Formula, Space group, Case, observed, Theory, Remark, Result
FrAg₂CuSe₂, "C2/m, no. 12", -, -, PET-MAD-S 1.6 (machine-learned potential), doubtful: it relaxed to a cell whose proportions differ from the given one's by over 8%; without LO-TO splitting, highest-frequency Γ mode without LO–TO splitting 292 1/cm
IrF₄, "Fdd2, no. 43", at a pressure of 7.5 GPa, -, DFT-LDA, doubtful: the smearing may have much effect on the result, net spin moment 0.21 μ_B/atom
ordered CdS₀.₁₂₅Se₀.₈₇₅, "P3m1, no. 156", -, -, Stillinger-Weber (force field), -, volume 27.3 Å3/atom
Ca₂Zn₇Al, "P4̄m2, no. 115", cell parameters taken from Sr₂Zn₇Al, -, r²SCAN, -, electronic density of states near the Fermi level (within about 0.2 eV) 0.427 states/eV per atom
Co₂In, "P6₃/mmc, no. 194", -, -, HSE, "doubtful: the run may have ended in a false, metastable or unconverged electronic or spin state", volume 15.6 Å3/atom
cubic CsMnCl₃, -, (001)-plane biaxial strain: +1.5%, -, HLE17, -, net spin moment 0.00 μ_B/atom
SnHgZn₂S₄, "I4̄2m, no. 121", -, -, WC, doubtful, electron effective mass m* 0.63 m₀
CsAlAsH, "P3m1, no. 156", "+2.4% (0001) biaxial strain, out-of-plane dimension fixed", -, r²SCAN, -, electron effective mass m* 0.19 m₀
AgSbO₂, "R3̄m, no. 166", -, -, MS0, -, ΔH_f -0.29 eV atom⁻¹
KRuO₃, "Pm3̄m, no. 221", -, -, HSE, -, computed VBM–CBM gap 0.00 eV
Sr4Hf3O10, I4/mmm, -, -, HSE, -, computed direct band gap 5.548 eV
Cs₂HI, "P4/mbm, no. 127", (001)-plane biaxial strain: -0.5%, -, r²SCAN, -, directionally averaged hole effective mass (harmonic mean) 3.178 m₀; strain-induced change in total energy 0.201 meV atom⁻¹; average in-plane stress (tensile positive) -0.114 GPa
RbLiGeF₆, "P312, no. 149", -, -, r²SCAN, -, electron effective mass m* 0.69 m₀
CaCrF6, Fm-3m, on the lattice of CaTiF6, -, OFR2, -, net spin moment 0.25 μ_B/atom
BaSiCl6, Fm-3m, -, -, DFT-LDA, -, ΔH_f -1.72 eV atom⁻¹
CdPb5O6, -, sheet, -, r²SCAN, doubtful, VBM depth below vacuum 4.66 eV
HgGe2SnS4, Cmmm, -, -, rMS-RPBEl, doubtful: it includes the strain energy of another functional's geometry, ΔH_f -0.04 eV atom⁻¹
Sr2TaPt4Si3, P-4m2, -, -, r²SCAN, -, volume 19.0 Å3/atom
GdScP₂, "R3̄m, no. 166", -, -, HSE, -, electronic density of states near the Fermi level (within about 0.2 eV) 0.076 states/eV per atom; spin polarization P close to the Fermi level 19.63 %; maximum site-projected spin moment 6.885 μB
CoCu5Pd3, Imm2, at 20 GPa, -, GGA-PBEsol, -, electronic density of states near the Fermi level (within about 0.2 eV) 0.888 states/eV per atom; spin polarization P close to the Fermi level -64.94 %; maximum site-projected spin moment 1.603 μB
Ba₂ScTaO₆, "P4/mmm, no. 123", "uniaxial ε_[001] = -1.5%, ε_⊥ = 0", -, GGA-PBEsol, doubtful, average ε_∞ 5.189; zero-frequency electronic refractive index (directional average) 2.278
Sc₄SbS₃, "Pmm2, no. 25", -, -, DFT-LDA, doubtful: it includes the strain energy of another functional's geometry, ΔH_f -1.79 eV atom⁻¹
MnP-type NiSi, Pnma, -, volume 12.15 Å³/atom (diffraction), r²SCAN, -, volume 11.9 Å3/atom
CsSrBr₃, "P4/mbm, no. 127", -, -, GGA-PBEsol, -, volume 39.7 Å3/atom